{"formula": "InAl4P4As", "sg": "R3m", "case": "uniaxial strain ∥ [1-100]: -2%", "xc": "MACE-MPA-0 (machine-learned potential)", "cell volume per atom [Å³/atom]": 22.1}
{"formula": "LiCu3TiS4", "sg": "P-43m", "xc": "HISS", "cell volume per atom [Å³/atom]": 18.6}
{"formula": "KBaSeI", "sg": "P4/mmm", "xc": "PBEsol", "cell volume per atom [Å³/atom]": 38.0}
{"formula": "Li2RhGa", "sg": "F-43m", "xc": "r2SCAN", "cell volume per atom [Å³/atom]": 13.1, "lab value": "volume 13.72 Å³/atom (diffraction)"}
{"formula": "La3SbBiAs", "sg": "C2/c", "case": "at 0.5 GPa", "xc": "HISS+SOC", "cell volume per atom [Å³/atom]": 33.3}
{"formula": "ordered Mg0.5Zn0.5O", "sg": "P-4m2", "case": "biaxially strained by -4.5% in the (001) plane", "xc": "rigid-ion Morse (force field)", "cell volume per atom [Å³/atom]": 11.6}
{"formula": "Ga6As5Sb", "sg": "P-4m2", "xc": "LDA", "cell volume per atom [Å³/atom]": 23.3}
{"formula": "yttrium niobate", "sg": "P2/c", "xc": "r2SCAN+D3(BJ)-ATM", "cell volume per atom [Å³/atom]": 12.1, "lab value": "YNbO4 (C2/c): volume 12.22 Å³/atom (diffraction)"}